Computed values

crystal	space group	system	functional	remark	result	measured
NaSbTeSe	R3m, #160	-	r²SCAN+rVV10	-	total magnetic moment per atom 0.00 μB per atom	-
LiAlSi7As2	C2/m, #12	-	HSE06	-	calculated direct gap E_g^dir 1.23 eV	-
BC2As	I-42d, #122	temperature: 300, grain: 20, mass of: As, mass: 12.0	Boltzmann equation in r²SCAN, with As's mass set to 12	-	mean LTC at 300 K and 20 nm grain size from BTE calculations with the r2SCAN meta-GGA after changing one element's atomic mass 37.52 W/m-K	-
DyMg2Rh3	P-3m1, #164	-	PBEsol	4f moments left out	total magnetic moment per atom 0.00 μB per atom	-
Fe3Te	Pmmn	-	r2SCAN	-	incompressibility 39 GPa	-
ordered CdSe0.25S0.75	R3m, #160	-	r²SCAN+rVV10	-	shear modulus 16 GPa; elastic modulus 43 GPa	-
NiCd	P4/mmm	(101) surface, no spin	r2SCAN	-	work function 4.55 eV	-
Ti2NTe2 (001) surface	I4/mmm, #139	-	r²SCAN+D4	-	work function 4.91 eV	-
Nb5VBi (001) surface	P4/nmm, #129	-	r2SCAN	-	work function 4.27 eV	-
Ir2SnSb4Te	Pnnm, #58	-	r2SCAN	-	shear modulus 65 GPa; elastic modulus 162 GPa	-
GaAsO4	Cmmm	temperature: 300	r2SCAN	-	lattice thermal conductivity along the c axis at 300 K (BTE, r2SCAN) 41.05 W/m-K	-
Sr2PaP3	C2/m, #12	-	r²SCAN+rVV10	-	min. optical phonon freq. (Γ point) 42 cm⁻¹; highest Γ-point phonon frequency including LO–TO splitting 321 cm⁻¹; mean polar phonon frequency 59 cm⁻¹	-
Na2Ca2N	P-3m1, #164	-	r²SCAN+rVV10	-	cell volume per atom 28.4 Å³ per atom	-
ordered W0.5Mo0.5Te2 (100) surface	Pmma, #51	-	r2SCAN	-	ionisation energy 4.93 eV	-
TiNb3V7Mo	R3m, #160	spin-orbit: if heavy	r2SCAN	-	r2SCAN logarithmically averaged phonon energy ħω_log, with the spin-orbit coupling correction if any 18.8 meV; clean-limit λ_L (r2SCAN, SOC-corrected where applicable) 104 nm; ξ_clean (r²SCAN, incl. spin-orbit coupling correction, if any) 14 nm; r2SCAN pairing gap variation over the Fermi surface, with spin-orbit correction if any 37 %; λ_ep⟨(ħω)²⟩ in r²SCAN, including any correction for spin–orbit coupling 410 meV²; superconducting thermodynamic critical field B_c at T = 0 K 170 mT	-
Y4Zr3O12	C2/m, #12	-	HSE06	-	calculated direct gap E_g^dir 4.87 eV; calculated SOC-corrected band gap 4.79 eV	-
tI-Na2ZnSn5	-	-	HSE06	-	calculated VBM–CBM gap 0.74 eV	-
Re2RuB6	Cmcm, #63	-	r2SCAN	-	shear modulus 268 GPa; elastic modulus 637 GPa	-
Heusler LiPd2Ga (110) surface	-	-	r2SCAN	-	work function 4.11 eV	-
AgMgGaSe3	Cm, #8	-	r²SCAN+rVV10	-	mass per unit volume 4.84 g/cm3; ΔE vs. competing phases 37 meV per atom; cohesive energy E_c 3.48 eV atom⁻¹	-
BiTa7O19	P-6c2	(0001) surface	r2SCAN	-	specific surface energy 1.56 J/m²	-
spinel ZnCo2S4 (311) surface	-	NSP calculation	r2SCAN	may be polar	specific surface energy 1.05 J/m²	-
Co2FeSi	Fm-3m, #225	-	r2SCAN	-	highest magnetic moment on any atom 3.10 μB; saturation magnetic polarisation J_s 1.59 T; Fermi-level spin polarization magnitude 70 %	ordered moment = 2.6 μB (L2_1 full Heusler, for Fe, 300 K, XMCD at L2), saturation magnetisation = 1.508 T (L21)
α-neodymium metaborate	-	-	HSE06	4f levels left out	calculated direct gap E_g^dir 7.45 eV	-
rock-salt barium monotelluride	Fm-3m, #225	-	r2SCAN	-	shear modulus 18 GPa; elastic modulus 45 GPa	-
Bi2SbTe	R-3m, #166	-	r²SCAN+rVV10	-	calculated VBM–CBM gap 0.00 eV	-
Li8AlN	P3m1, #156	-	r²SCAN, from the optical spectrum	-	ω_p,intra 5.14 eV	-
gallium sesquioxide	Cmc21, #36	-	r2SCAN	-	hydrostatic piezoelectric charge coefficient 0.2 pC/N; minimum principal strain per unit electric field along the polar axis -2.3 pC/N; maximum shear-mode piezoelectric charge coefficient 23.7 pC/N; largest squared coupling factor of the thickness-shear mode 15.7 %	-
ScInO3	R-3, #148	-	G₀W₀@r²SCAN, with spin-orbit coupling where it matters, averaged at 300 K, over all directions	-	average hole effective mass (G0W0) 2.35 m_e	-
LaCuSbO	P4/nmm	-	r²SCAN+rVV10	-	total magnetic moment per atom 0.00 μB per atom	-
Mg(OH)Br	P63mc	(21-30) surface	r²SCAN+rVV10	-	specific surface energy 0.33 J/m²	-
V3SiC (150) surface	Cmcm, #63	-	r2SCAN	-	specific surface energy 2.42 J/m²	-